First-principles data

| formula | symmetry | system | theory | remark | result | observed |
|---|---|---|---|---|---|---|
| MnS2 | Fd-3m | Cr substituting for Mn, 25% Cr | GGA-PBEsol | doubtful | DOS within ~0.4 eV of E_F 0.475 states/eV per atom; net μ_spin per cell 10.44 μB | - |
| MoRu | P-6m2, #187 | (11-20) surface, 8.2 Å thick film | GGA-PBEsol | - | surface energy 2.95 J m-2 | - |
| Hf₂SnS₆ | C2/m, #12 | sheet, 1 layer thick | optB88-vdW | - | VBM depth below vacuum 6.96 eV | - |
| Cs2Pt3S4 | Fmmm | - | GGA-PBEsol | - | static k value 9.8 | - |
| LiMgN (lithium magnesium nitride) | - | (101) film, thickness ~12 Å, Ag replacing the outermost Li atoms | GGA-PBEsol | - | average nearest-neighbor distance ⟨d_NN⟩ 2.108 Å; vertical distance between the top and bottom atoms 10.76 Å; separation between a replacement atom and the closest atom in the rest of the thin film 2.271 Å | - |
| rock-salt TiN | Fm-3m | (001) surface, 8.5 Å film | AM05 | - | work function φ 2.68 eV | TiN (Fm-3m): work function 4.5 eV |
| Hf2SSe3 | P3m1 | neutral Se-on-S antisite, under -2% of biaxial strain in the (0001) plane, 24-atom cell | HSE | - | calculated widest DOS gap near the Fermi level E_F 0.547 eV; calculated HOMO-LUMO gap 0.547 eV | undoped Hf2SSe3 (alloy, P-3m1): band gap 1.35 eV (300 K, optical absorption edge) |
| Li2SbNbO6 | R-3 | (11-20) surface, 10.4 Å film | rSCAN | doubtful: it includes the strain energy of another functional's geometry | surface energy 1.37 J m-2 | - |
| anti-K2NiF4-type Ca₄Bi₂O | - | (100) surface, 4.7 Å thick film | GGA-PBEsol | - | surface energy 0.73 J m-2 | - |
| ordered Cs₂Te₂.₅Se₀.₅ | Cm, #8 | - | PBE0@PBE | - | calculated energy band gap 1.65 eV | - |
| cotunnite-type ZrO2 | Pnma | (001) surface, 12.9 Å film | SevenNet-0 (machine-learned potential) | - | surface energy 0.86 J m-2 | ZrO2 (monoclinic, P21/c): mean surface energy 2.9 J/m² (surface enthalpy, hydrated surface, averaged over facets, calorimetry on nanoparticles) |
| CoCuSn2 | P-3m1 | (10-10) surface, 13.8 Å film | r²SCAN | doubtful: it includes the strain energy of another functional's geometry | surface energy 1.18 J m-2 | - |
| ordered Zr₀.₅Ti₀.₅Si | Pmn2₁, #31 | (100) surface, 3.7 Å thick film | WC | doubtful: it includes the strain energy of another functional's geometry | surface energy 2.16 J m-2 | - |
| ordered Hf₀.₅Zr₀.₅ | - | (11-20) film, thickness ~8 Å, Al replacing the outermost Hf atoms | LDA | - | DOS within ~0.2 eV of E_F 1.302 states/eV per atom | - |
| BiSbTe3 | R3m | sheet, 3 layers | optB86b-vdW | doubtful | EA 4.51 eV | - |
| rocksalt sodium fluoride | - | (001) surface, 7.0 Å thick film | PW91 | - | VBM depth below vacuum 6.85 eV | - |